Simulation summary

When AlBaBO₃F₂ in No. 176 is calculated with DFT-HSE06, the volume is 12.2 Å³/atom. When it is measured, the volume is 12.12 Å³/atom (diffraction). We ran HSEsol on AgNb₃ in No. 223 and found that its volume is 17.3 Å³/atom. We ran DFT-PBEsol on isoferroplatinum (Pt₃Fe) (remark: not the ground state) and found that its volume is 14.4 Å³/atom. When it is measured, the volume is 14.42 Å³/atom (diffraction). We ran BEEF-vdW on AlBrI₂ in No. 2 (at 8 GPa) and found that its volume is 28.1 Å³/atom.